{"compound": "Lu2CdS4", "space_group": "Fd-3m, no. 227", "method": "HSE", "theoretical bandgap [eV]": 2.22, "measured": "band gap = 2.5 eV (powder, 300 K, optical)"}